First-principles data

With DFT-HSE06, we obtain for AgAl4Co3 [P4/mmm, #123] (under an applied pressure of 3 GPa) a volume of 12.2 Å^3/atom.
Calculations on CrN (chromium(III) nitride) [I4/mmm, #139] with DFT-r2SCAN yield a net spin moment of 0.00 μB per atom.
With DFT (LDA), we obtain for PuZn2 [Fd-3m, #227] a near-Fermi-level density of states (DOS, window half-width ≈ 0.2 eV) of 1.768 states/eV per atom, a spin polarisation in the vicinity of the Fermi level of 76.07 % and a max. atomic spin moment ms of 4.882 Bohr magnetons.
In experiments on unstrained Ag2Mo2O7 (P-1), the smallest direct gap is 2.71 eV (diffuse reflectance). With DFT-HSE06, we obtain for Ag2Mo2O7 (disilver dimolybdate) [P-1, #2] (-2% (100) biaxial strain) a calculated minimum vertical band gap of 3.436 eV, a total energy per atom referenced to zero strain of 1.711 meV atom⁻¹ and an avg. in-plane stress (+ = tension) of -1.057 GPa.
Calculations on Hf2MgNi9 [P4/mmm, #123] with DFT-r2SCAN yield a volume of 12.2 Å^3/atom.
Calculations on ordered In0.6Ga0.4Sb [I-4m2, #119] (+3% [110]/[001] shear strain) with SevenNet-l3i5 (machine-learned potential) yield a total energy per atom referenced to zero strain of 1.595 meV atom⁻¹ and a shear stress of 0.504 GPa.
Calculations on Gd4BiSbC4 [P4/mmm] with MACE-MPA-0 (machine-learned potential) (remark: without LO-TO splitting) yield a highest phonon wavenumber at q = 0 (without LO–TO splitting) of 511 cm⁻¹.
With DFT-PBEsol, we obtain for S2Sc2Se [Immm, #71] an isotropic aggregate VS of 3.213 km/s and a Debye temperature from elastic wave velocities of 378.7 K.
Calculations on S3Si2 [R-3, #148] with DFT-HSE06 yield a calculated bandgap energy of 1.25 eV.
Calculations on CsCuAs [C2/m] (-1.5% biaxial strain in the (100) plane) with r2SCAN+D3(BJ) yield a near-Fermi-level density of states (DOS, window half-width ≈ 0.2 eV) of 0.607 states/eV per atom.
Calculations on BeCd5S5Te [P3m1, #156] with DFT-PBEsol yield a frequency of the lowest Γ-point optical mode (negative values denote imaginary frequencies) of 18.00 cm⁻¹.
Calculations on Sr2TiOsO6 [Fm-3m] with HISS yield a volume of 11.8 Å^3/atom.
With DFT-PBEsol, we obtain for La9Fe2Sn3 [P-3m1] a near-Fermi-level density of states (DOS, window half-width ≈ 0.4 eV) of 0.767 states/eV per atom.
Calculations on NiTa5W4 [P4/mmm, #123] with DFT-r2SCAN yield a formation enthalpy of -0.09 eV atom⁻¹.
With vdW-DF-cx, we obtain for CdMgO4Zn2 [Cmmm, #65] (remark: doubtful: it includes the strain energy of another functional's geometry) a formation enthalpy of -1.77 eV atom⁻¹.
With DFT-HSE06, we obtain for F6GaTl [R-3, #148] a calculated minimum vertical band gap of 4.959 eV.
With DFT-PBEsol, we obtain for monoclinic CoGe [C2/m] a near-Fermi-level density of states (DOS, window half-width ≈ 0.2 eV) of 0.569 states/eV per atom, a Voigt–Reuss–Hill shear modulus of 92.71 GPa, a Hill-averaged Young's modulus of 235.9 GPa, a ν_VRH of 0.272, a longitudinal sound speed in the polycrystalline material of 5.896 km/s and an isotropic aggregate VS of 3.299 km/s.
With DFT (LDA), we obtain for Pt2Se10Sn2Ti [C2/m, #12] (remark: doubtful: it includes the strain energy of another functional's geometry) a formation enthalpy of -0.50 eV atom⁻¹.
Calculations on Sc4SbTe3S [Cm] with SevenNet-l3i5 (machine-learned potential) yield a volume of 26.5 Å^3/atom.
Calculations on BaCu2GeS4 [I222] with DFT (LDA) (remark: doubtful: the gap is so narrow that the bands may be inverted) yield an electron effective mass m* of 0.35 mₑ.
With DFT-HSE06, we obtain for Cl6CsI [R-3, #148] (-3% (0001) biaxial strain) a relative change in the (0001) interplanar spacing of 1.353 %.
Experimentally, Se (phase not stated) at ambient pressure has a bulk modulus of 9.1 GPa (measurement temperature between 1 and 300 K). Calculations on Se (elemental selenium) [Pm-3m, #221] (under an applied pressure of 1.5 GPa) with PET-OMat-S (machine-learned potential) yield a compression modulus of 62 GPa.
Measurements on AgSbTe2 (alloy, Fm-3m) find a longitudinal speed of sound of 2.758 km/s (97% dense, ultrasonic pulse-echo) and a transverse speed of sound of 1.629 km/s (97% dense, ultrasonic pulse-echo). With DFT-PBEsol, we obtain for rhombohedral silver antimony ditelluride a longitudinal sound speed in the polycrystalline material of 3.469 km/s, an isotropic aggregate VS of 1.692 km/s and a Debye temperature from elastic wave velocities of 188.8 K.
With GFN1-xTB (tight binding), we obtain for ordered ZrS1.5Se0.5 [C2/m, #12] (remark: doubtful) an electron effective mass m* of 3.22 mₑ.